cubic PdAlSn (space group F-43m) by r2SCAN -> a-axis length 6.161 Å, calculated density 7.160 g/cm^3, mean NN distance 2.668 Å
tetragonal RhAg$_{4}$ (space group I4/m), -1.2% strain applied along the [001] axis by r2SCAN -> a-axis length 6.394 Å, c lattice constant 4.021 Å, calculated density 10.79 g/cm^3, mean NN distance 2.833 Å, smallest first-neighbour distance of rhodium 2.843 Å, maximum first-shell Rh–neighbour separation r$_{max}$ 2.858 Å
FeCo4Ge3 (space group P4/mmm) by PBEsol -> a-axis length 2.889 Å, c lattice constant 11.21 Å, calculated density 9.046 g/cm^3, mean NN distance 2.467 Å
hexagonal InFeO3 (space group P63/mmc), at 6 GPa by r2SCAN (remark: not the ground state) -> a-axis length 3.325 Å, c lattice constant 12.04 Å, calculated density 6.301 g/cm^3, mean NN distance 1.996 Å, smallest first-neighbour distance of iron 1.919 Å, maximum first-shell Fe–neighbour separation r$_{max}$ 1.982 Å [experiment: InFeO3 (P63/mmc) at ambient pressure: a = 3.327, c = 12.175 Å (296 K, diffraction)]
tetragonal HfNi$_{2}$Cu (space group I4/mmm) by r2SCAN -> a-axis length 3.782 Å, c lattice constant 7.288 Å, calculated density 11.45 g/cm^3, mean NN distance 2.626 Å
InVO4 (space group Cmcm) by r2SCAN -> a-axis length 5.745 Å, b 8.524 Å, c lattice constant 6.644 Å, calculated density 4.691 g/cm^3, mean NN distance 1.776 Å, average distance between In and its 6 nearest neighbours 2.165 Å [experiment: a = 5.765, b = 8.542, c = 6.592 Å (on the paper's own axes); InVO4 (phase not stated): density 4.61 g/cm³ (crystalline phase)]
orthorhombic ordered Be$_{2}$Zr$_{0.5}$Ti$_{0.5}$ (space group Immm) by r2SCAN -> a-axis length 3.725 Å, b 6.133 Å, c lattice constant 6.568 Å, calculated density 3.876 g/cm^3, mean NN distance 2.310 Å, smallest first-neighbour distance of titanium 2.567 Å
HfVS2Se2 (space group P2/m) by r2SCAN+D3(BJ) -> a-axis length 5.988 Å, b 3.517 Å, c lattice constant 6.088 Å, calculated density 5.849 g/cm^3, mean NN distance 2.473 Å, average distance between V and its 6 nearest neighbours 2.455 Å